First-principles data

Task: estimate the r2SCAN result for intermetallic Ti3Cd2 [R-3m].
Answer: electronic DOS in a window of about ±0.2 eV centered on the Fermi energy 0.896 states/eV per atom, spin polarization near EF 4.02 % and maximum site-projected spin moment 1.023 Bohr magnetons

Q: What does r2SCAN give for Mg2Cd4S3Se3 [P3m1]?
A: The length of lattice vector a is 4.208 angstrom, the length of lattice vector c is 20.51 angstrom, the ρ is 4.390 g/cm^3, the avg. NN distance rNN is 2.544 angstrom, the minimum distance from S to its nearest neighbors is 2.453 angstrom and the longest S–X distance (X = first-shell neighbor) is 2.560 angstrom.

Q: What does LDA give for Ca2InGaP2 [P4mm] (at 3 GPa)?
A: The average volume per atom is 21.6 Å3/atom.

Measurements on unstrained CuS (P63/mmc) find a volume of 17.01 Å³/atom (diffraction).
Q: What does r2SCAN give for CuS (copper sulfide) [P6_3mc] (under biaxial strain of +1.2% in the (0001) plane)?
A: The average volume per atom is 17.4 Å3/atom.

Task: estimate the LDA result for Na2LaO6I [R-3].
Answer: mh* (harmonic average over directions) 2.124 m₀

Task: estimate the vdW-DF2 result for SnZn3SSe3 [P3m1].
Answer: theoretical min. direct gap 0.981 eV

Q: What does HSE06 give for intermetallic CoGaAl2 [Cmcm]?
A: The average volume per atom is 13.9 Å3/atom.

Task: estimate the r2SCAN+D3(BJ)-ATM result for MgGa2SiAs4 [I-42m].
Answer: theoretical energy band gap 1.25 eV

Task: estimate the HISS+SOC result for Ba2ZnO2Br2 [C2/m].
Answer: bulk modulus 38 GPa

Q: What does AM05 give for intermetallic MgLa4Ga [P4/mmm] (remark: doubtful)?
A: The electronic DOS in a window of about ±0.2 eV centered on the Fermi energy is 1.324 states/eV per atom.

Q: What does B3PW91 give for B2NP [I-42d] (under biaxial strain of -1.2% in the (001) plane)?
A: The theoretical energy band gap is 3.68 eV.

Q: What does r2SCAN give for BaHfV2O8 (barium hafnium vanadium oxide) [P-3m1]?
A: The conduction-band effective mass is 1.21 m₀.

Task: estimate the LDA result for ordered PbS0.5Te0.5 [R-3m] (pressure: 2 GPa).
Answer: average volume per atom 27.6 Å3/atom

Task: estimate the r2SCAN+D4 result for In2B3P4As [R3m].
Answer: electronic DOS in a window of about ±0.2 eV centered on the Fermi energy 0.179 states/eV per atom

Task: estimate the r2SCAN+D3(BJ) result for BiAsSe [C2/m] (pressure: 1 GPa).
Answer: longest As–X distance (X = first-shell neighbor) 2.452 angstrom and relative volume change -2.397 %

Q: What does r2SCAN give for rutile-type IrO2 ([100] axis strained uniaxially by -1%)?
A: The electron-phonon coupling strength λ is 0.166 and the electronic MFP λe (T = 300 K) is 15.58 nm.